| Formula | Space group | Method | Remark | Result | experiment |
|---|---|---|---|---|---|
| SnCdNa₂S₄ | C2 | HSEsol | - | enthalpy of formation -0.89 eV/atom | - |
| inverse Heusler GaCoFe₂ | - | r2SCAN+D4 | - | V/N 11.6 A^3/atom | GaCoFe2 (Fm-3m): volume = 11.99 Å³/atom (diffraction) |
| pyrochlore Hf₂La₂O₇ | Fd3̄m | SCAN | without LO-TO splitting | highest phonon wavenumber at q = 0 (without LO–TO splitting) 769 cm^-1 | highest zone-centre phonon = 755 cm⁻¹ (pyrochlore, powder, highest Raman-active mode, F2g, Raman spectroscopy) |
| CrPbO₄ | P2₁/c | vdW-DF-cx | - | elastic stiffness constant C33 76.7 GPa; elastic stiffness constant C44 25.9 GPa; elastic stiffness constant C66 17.5 GPa | - |